First-principles data

PBEsol+D3(BJ) gives a two-dimensional structure of BiTe₂ (space group C2/m, No. 12) (2 layers thick) a theoretical minimum direct band gap of 0.804 eV.
HSE12s gives Al₅P₂As₂Sb(010) surface (space group Cm, No. 8) (8.0 Å thick film) a theoretical minimum direct band gap of 1.849 eV.
HSEsol predicts that a two-dimensional structure of indium monotelluride (InTe) (space group R3̄m, No. 166) (3 layers thick) has a theoretical minimum direct band gap of 1.281 eV and a harmonic average of the effective mass of holes over crystal directions of 3.315 m_e. Measurements on InTe (P63/mmc) find a band gap of 1.8 eV (film, 2 layers, scanning tunnelling spectroscopy).
sX-LDA gives HfCuTlS₃(110) surface (space group Cmcm, No. 63) (10.6 Å thick film) a theoretical minimum direct band gap of 1.716 eV.
GGA-PBEsol predicts that the (100) surface of Bi2Se3 (space group P21/m) (21.7 Å film) has a theoretical minimum direct band gap of 1.027 eV. Experiment gives bulk Bi2Se3 (tetradymite, R-3m) a band gap of 0.27 eV (298 K).
r2SCAN meta-GGA predicts that AlInAsSb (space group R3m, No. 160) (remark: doubtful: the gap is so narrow that the bands may be crossed or inverted) has a theoretical minimum direct band gap of 0.119 eV.
r2SCAN meta-GGA predicts that the (010) surface of Cd2OS (space group Cm) (7.7 Å film) has a theoretical minimum direct band gap of 1.502 eV.
HSE06 hybrid DFT gives the (001) surface of lanthanum diselenide (LaSe₂) (space group P2₁/c, No. 14) (16.8 Å thick film) a theoretical minimum direct band gap of 1.600 eV.
sX-LDA predicts that a sheet of Bi4Sb2SeTe8 (space group Cm) (2 layers) has a theoretical minimum direct band gap of 0.760 eV.
HSE06 hybrid DFT predicts that Zn₃Mg₂SSe₄(112̄0) surface (space group R3m, No. 160) (8.0 Å thick film) has a theoretical minimum direct band gap of 3.270 eV.
GGA-PBEsol predicts that a two-dimensional structure of ordered Sb₂S₀.₅Te₂.₅ (space group Cm, No. 8) (1L) has a theoretical minimum direct band gap of 0.854 eV.
r2SCAN+rVV10 gives ordered GaTe₀.₅Se₀.₅ (space group C2/m, No. 12) a theoretical minimum direct band gap of 0.961 eV. When GaTe0.5Se0.5 (alloy, monoclinic, C2/m) is measured, the band gap is 1.8 eV (nanostructure, photoluminescence).
mBEEF gives the (001) surface of Pb2O3 (space group Pnma) (5.9 Å film) a theoretical minimum direct band gap of 1.743 eV.
r2SCAN meta-GGA gives SrCaAg2As2 (space group P-3m1) (remark: doubtful: the gap is so narrow that the bands may be crossed or inverted) a theoretical minimum direct band gap of 0.099 eV.
r2SCAN meta-GGA predicts that HgZn2Se3 (space group Cc) has a theoretical minimum direct band gap of 0.862 eV.
HSE06 hybrid DFT gives the (010) surface of Mg2CdZnSe4 (space group Cm) (8.3 Å film) a theoretical minimum direct band gap of 3.164 eV.
HSE06 hybrid DFT predicts that VNaCs₂O₄(010) surface (space group P2₁/m, No. 11) (12.3 Å thick film) has a theoretical minimum direct band gap of 4.979 eV.
HSE12s predicts that a two-dimensional structure of Sn₃Zr₂Se₁₀ (space group C2/m, No. 12) (2 layers thick) has a theoretical minimum direct band gap of 1.563 eV.
DFT-LDA predicts that Zn₃Cd₂S₃Se₂ (space group R3m, No. 160) has a theoretical minimum direct band gap of 0.463 eV.
rVV10 gives PH4I (space group P4/nmm) a theoretical minimum direct band gap of 3.665 eV.
r2SCAN+D3(BJ) predicts that a sheet of ZrTeS4 (space group P2/m) (1 layer) has a theoretical minimum direct band gap of 1.468 eV.
r2SCAN meta-GGA predicts that AlCdAsSe(112̄0) surface (space group R3m, No. 160) (4.1 Å thick film) has a theoretical minimum direct band gap of 2.691 eV.
r2SCAN meta-GGA predicts that BiAs₃Se₆ (space group P2₁/m, No. 11) has a theoretical minimum direct band gap of 0.955 eV.
HSE06 hybrid DFT gives a sheet of SnZnSeTe (space group P63mc) (2 layers) a theoretical minimum direct band gap of 1.552 eV.
GGA-PBEsol predicts that VTaO₅(100) surface (space group P4/n, No. 85) (6.8 Å thick film) has a theoretical minimum direct band gap of 2.898 eV.
HISS+SOC predicts that Bi₆Ca₈Sr(0001) surface (space group R3̄, No. 148) (14.5 Å thick film) has a theoretical minimum direct band gap of 1.444 eV.
DFT-LDA gives the (11-20) surface of KYO2 (space group P63/mmc) (5.1 Å film) a theoretical minimum direct band gap of 1.683 eV.
GGA-PBEsol gives CsPdBr3 (space group C2/m) a theoretical minimum direct band gap of 1.265 eV.
HSE06 hybrid DFT gives the (001) surface of Ca2CdSb2 (space group Pnma) (8.7 Å film) a theoretical minimum direct band gap of 0.971 eV.
HISS gives a two-dimensional structure of InAgP₂Se₆ (space group P3̄1c, No. 163) (1L) a theoretical minimum direct band gap of 2.560 eV and a harmonic average of the effective mass of holes over crystal directions of 0.570 m_e.
r2SCAN+D4 gives the (100) surface of Ba4SbBiO (space group I4mm) (10.4 Å film) a theoretical minimum direct band gap of 0.539 eV.
HISS gives the (010) surface of scandium(III) selenide (Sc₂Se₃) (space group Fddd, No. 70) (10.7 Å thick film) a theoretical minimum direct band gap of 2.158 eV. Experiment gives bulk Sc2Se3 (Fddd) a band gap of 2.13 eV.